{"compound": "C8H6N2O2Te4", "space_group": "P-1, No. 2", "system": "at 4 gigapascals", "method": "TASK", "density of states within about 0.4 eV of the Fermi level [states/eV per atom]": 0.039}
{"compound": "ScYTe4", "space_group": "C2/c, No. 15", "method": "DFT (PBEsol)", "density of states within about 0.4 eV of the Fermi level [states/eV per atom]": 0.375}
{"compound": "C12H12Br2Cl2AuN2", "space_group": "P-1, No. 2", "system": "-1.2% axial strain in the [100] direction", "method": "BEEF-vdW", "density of states within about 0.4 eV of the Fermi level [states/eV per atom]": 0.091}
{"compound": "GaHgZnV", "space_group": "Pmma, No. 51", "method": "r2SCAN meta-GGA", "density of states within about 0.4 eV of the Fermi level [states/eV per atom]": 0.426, "energy relative to the Pmmm order [meV/atom]": 7.964}
{"compound": "AlBNAs", "space_group": "P3m1, No. 156", "method": "optB86b-vdW", "density of states within about 0.4 eV of the Fermi level [states/eV per atom]": 0.186}
{"compound": "Al2PtCo", "space_group": "P1, No. 1", "method": "DFT (PBEsol)", "density of states within about 0.4 eV of the Fermi level [states/eV per atom]": 0.655, "spin polarisation near the Fermi level [%]": -16.18, "largest spin moment on one atom [μB]": 0.453, "energy relative to the P21 order [meV/atom]": -2.527}
{"compound": "Al4CoGd", "space_group": "Cmcm, No. 63", "method": "DFT (PBEsol)", "density of states within about 0.4 eV of the Fermi level [states/eV per atom]": 0.433, "spin polarisation near the Fermi level [%]": -9.56, "largest spin moment on one atom [μB]": 6.802}
{"compound": "PtCoSe4", "space_group": "P2/c, No. 13", "method": "rVV10", "density of states within about 0.4 eV of the Fermi level [states/eV per atom]": 0.484, "energy relative to the P2/m order [meV/atom]": -1.359}
{"compound": "Mo4Zr4SiGe3", "space_group": "Pm, No. 6", "method": "HISS", "density of states within about 0.4 eV of the Fermi level [states/eV per atom]": 0.311}
{"compound": "Ni5CoFe6", "space_group": "P2/m, No. 10", "system": "at 9 gigapascals", "method": "MS1", "density of states within about 0.4 eV of the Fermi level [states/eV per atom]": 0.677, "spin polarisation near the Fermi level [%]": -39.18, "largest spin moment on one atom [μB]": 2.704}
{"compound": "MnCo3", "space_group": "R-3m", "method": "GAM", "density of states within about 0.4 eV of the Fermi level [states/eV per atom]": 1.357, "spin polarisation near the Fermi level [%]": -78.52, "largest spin moment on one atom [μB]": 3.525, "experiment": "Co0.75Mn0.25 (alloy, Fm-3m): ordered moment 0.6 μB (for Co, average moment)"}
{"compound": "La6SbBi5", "space_group": "C2/m", "system": "+1.5% uniaxial strain along [100]", "method": "DFT (PBEsol)", "density of states within about 0.4 eV of the Fermi level [states/eV per atom]": 0.214, "energy relative to the unstrained cell [meV/atom]": 1.320, "uniaxial stress, positive in tension [GPa]": 0.828}
{"compound": "Pd9FeMn2", "space_group": "P-3m1, No. 164", "system": "fixed Mn2FeNi9 cell", "method": "r2SCAN meta-GGA", "density of states within about 0.4 eV of the Fermi level [states/eV per atom]": 0.580, "spin polarisation near the Fermi level [%]": 2.57, "largest spin moment on one atom [μB]": 3.755}
{"compound": "GeSi10C5", "space_group": "P3m1, No. 156", "system": "at 8 gigapascals", "method": "vdW-DF3-opt2", "density of states within about 0.4 eV of the Fermi level [states/eV per atom]": 0.257}
{"compound": "μ-phase Ni6Ta7", "method": "WC", "density of states within about 0.4 eV of the Fermi level [states/eV per atom]": 0.940}
{"compound": "CrMo4Si3", "space_group": "I4/mcm, No. 140", "system": "(100) biaxial strain, ε = -0.5%", "method": "GAM", "density of states within about 0.4 eV of the Fermi level [states/eV per atom]": 0.720}
{"compound": "ZnIrFe2", "space_group": "Cmmm, No. 65", "system": "FM configuration", "method": "r2SCAN meta-GGA", "remark": "doubtful: it relaxed to a cell whose proportions differ from the given one's by over 8%", "density of states within about 0.4 eV of the Fermi level [states/eV per atom]": 0.565, "spin polarisation near the Fermi level [%]": -30.04, "largest spin moment on one atom [μB]": 3.079}
{"compound": "In11Hf5", "space_group": "P4mm, No. 99", "method": "r2SCAN meta-GGA", "density of states within about 0.4 eV of the Fermi level [states/eV per atom]": 0.373}
{"compound": "RuMoNb6", "space_group": "Cmmm, No. 65", "method": "r2SCAN meta-GGA", "density of states within about 0.4 eV of the Fermi level [states/eV per atom]": 0.713, "energy relative to the I4/mmm order [meV/atom]": -0.202}
{"compound": "Co6Hf3B3Si2Ge", "space_group": "Fmm2, No. 42", "system": "(001) biaxial strain, ε = -0.75%", "method": "WC", "density of states within about 0.4 eV of the Fermi level [states/eV per atom]": 0.524}
{"compound": "Zn6GeO8", "space_group": "Fm-3m, No. 225", "system": "at 6 gigapascals", "method": "r2SCAN meta-GGA", "density of states within about 0.4 eV of the Fermi level [states/eV per atom]": 0.196}
{"compound": "CoPt2Ni8", "space_group": "C2/m", "system": "-1% biaxial strain in the (010) plane", "method": "HISS", "density of states within about 0.4 eV of the Fermi level [states/eV per atom]": 0.265, "spin polarisation near the Fermi level [%]": -22.29, "largest spin moment on one atom [μB]": 1.973}
{"compound": "TaNb2MoS8", "space_group": "P-6m2", "system": "+4.5% uniaxial strain along [1-100], other dimensions held", "method": "MS-B86bl", "density of states within about 0.4 eV of the Fermi level [states/eV per atom]": 0.522}
{"compound": "AgNiCoSb4", "space_group": "C2/m, No. 12", "system": "+1% biaxial (010) strain at constant perpendicular cell length", "method": "DFT (PBEsol)", "density of states within about 0.4 eV of the Fermi level [states/eV per atom]": 0.552, "energy relative to the unstrained cell [meV/atom]": 2.552, "mean in-plane stress, positive in tension [GPa]": 1.966}
{"compound": "BiSbTe", "space_group": "Pnma, No. 62", "system": "fixed BiAsTe cell", "method": "WC", "density of states within about 0.4 eV of the Fermi level [states/eV per atom]": 0.214}
{"compound": "Mg2Ge3ZnS6", "space_group": "P2/m, No. 10", "system": "fixed Mg2Cd3ZnS6 cell", "method": "r2SCAN meta-GGA", "density of states within about 0.4 eV of the Fermi level [states/eV per atom]": 0.034}
{"compound": "Ge6Si5C3", "space_group": "Cm, No. 8", "system": "at 6 gigapascals", "method": "BEEF-vdW", "density of states within about 0.4 eV of the Fermi level [states/eV per atom]": 0.064}
{"compound": "In2Cu4TiSc", "space_group": "P4/mmm, No. 123", "system": "P4/mmm-ordered, unlike-pair fraction 67%", "method": "DFT (PBEsol)", "density of states within about 0.4 eV of the Fermi level [states/eV per atom]": 0.756, "energy relative to the P4/mmm order with 100% unlike pairs [meV/atom]": 167.3}
{"compound": "GaAl2In3N5As", "space_group": "Cm, No. 8", "method": "r2SCAN meta-GGA", "density of states within about 0.4 eV of the Fermi level [states/eV per atom]": 0.074}
{"compound": "HfZrW2C2N2", "space_group": "C2/m", "method": "DFT-LDA", "density of states within about 0.4 eV of the Fermi level [states/eV per atom]": 0.428}
{"compound": "In3NAs2", "space_group": "P3m1, No. 156", "system": "at 2 gigapascals", "method": "DFT (PBEsol)", "density of states within about 0.4 eV of the Fermi level [states/eV per atom]": 0.132}
{"compound": "Al2NbZr3C2", "space_group": "P-3m1, No. 164", "system": "P-3m1-ordered, unlike-pair fraction 0%", "method": "DFT (PBEsol)", "density of states within about 0.4 eV of the Fermi level [states/eV per atom]": 0.425, "energy relative to the P3m1 order [meV/atom]": 8.746}